Simulation summary

PET-MAD-S 1.6 (machine-learned potential) gives Ag2AlInS2Te2 (space group C2) a volume of 27.2 Å³ per atom.
HSE06 gives NaAgTa2N4 (space group C2) (atomic ordering with I-4 symmetry) a volume of 15.2 Å³ per atom.
BEEF-vdW gives VTe2 (space group P63mc) (biaxial ε∥ = +0.75%, (0001) plane) (remark: doubtful) a volume of 27.8 Å³ per atom. Experiment gives unstrained VTe2 (C2/m) a volume of 24.47 Å³/atom (diffraction).
r2SCAN+D3(BJ) gives Mo3VS2Se6 (space group Pm) (biaxial ε∥ = +1.2%, (001) plane) a volume of 20.0 Å³ per atom.
SevenNet-l3i5 (machine-learned potential) predicts that Cs4RbAgO2Se (space group P4/mmm) has a volume of 38.0 Å³ per atom.
r²SCAN predicts that Hf2MoIn (space group P4/mmm) has a volume of 19.9 Å³ per atom.
PET-MAD-S 1.6 (machine-learned potential) predicts that Pt2Au3 (space group R-3m) (at a pressure of 2 GPa) has a volume of 16.4 Å³ per atom.
PET-OMAD-S (machine-learned potential) gives NaCuI6 (space group P-1) a volume of 39.3 Å³ per atom.
SevenNet-0+D3(BJ) (machine-learned potential) gives Sr2SeI2 (space group R-3m) a volume of 37.9 Å³ per atom.
r2SCAN+D3(BJ) predicts that 21H-SiC (biaxial ε∥ = +3%, (0001) plane) has a volume of 10.8 Å³ per atom. In the lab, unstrained SiC (R3m) shows a volume of 10.33 Å³/atom (diffraction).
PET-MAD-S 1.6 (machine-learned potential) predicts that Nb2CoIr (space group Pmn21) (biaxial ε∥ = -1.5%, (010) plane) (remark: doubtful: it relaxed to a cell whose proportions differ from the given one's by over 8%) has a volume of 15.6 Å³ per atom.
PBEsol gives Zn2SiSe4 (space group Fd-3m) a volume of 20.8 Å³ per atom.
BEEF-vdW gives La2Ag3Au (space group Pmm2) a volume of 25.5 Å³ per atom.
MACE-MPA-0 (machine-learned potential) predicts that MnFeZn4 (space group Immm) has a volume of 13.8 Å³ per atom.
PBEsol gives NbFe2 (space group Fd-3m) (spin polarisation off) a volume of 12.3 Å³ per atom.
HSE06+D3(BJ) gives CdTe (space group P-3m1) a volume of 31.7 Å³ per atom. In experiments on CdTe (F-43m), the volume is 34.01 Å³/atom (diffraction).
optPBE-vdW gives FeB2 (space group Pmmn) a volume of 7.8 Å³ per atom. When FeB2 (P6/mmm) is measured, the volume is 8.12 Å³/atom (diffraction).
r2SCAN+D3(BJ) predicts that VNb2S3Se3 (space group P3m1) has a volume of 20.0 Å³ per atom.
PET-OMat-S (machine-learned potential) predicts that CdV2Se4 (space group C2/m) has a volume of 20.6 Å³ per atom.
PBEsol gives PbMoF6 (space group R-3) (remark: doubtful: two programs disagree under PBEsol) a volume of 17.6 Å³ per atom.
PBEsol predicts that Ba3Ga2O6 (space group R-3c) has a volume of 17.5 Å³ per atom.
PET-OMat-S (machine-learned potential) gives Al2CrTeO8 (space group Cmmm) a volume of 10.0 Å³ per atom.
HSEsol gives Ni2CuAl4 (space group C2/m) a volume of 13.3 Å³ per atom.
HSE06 predicts that Y2ScZn6Al6 (space group Fmmm) (uniaxial [001] strain of -1.2%) has a volume of 18.0 Å³ per atom.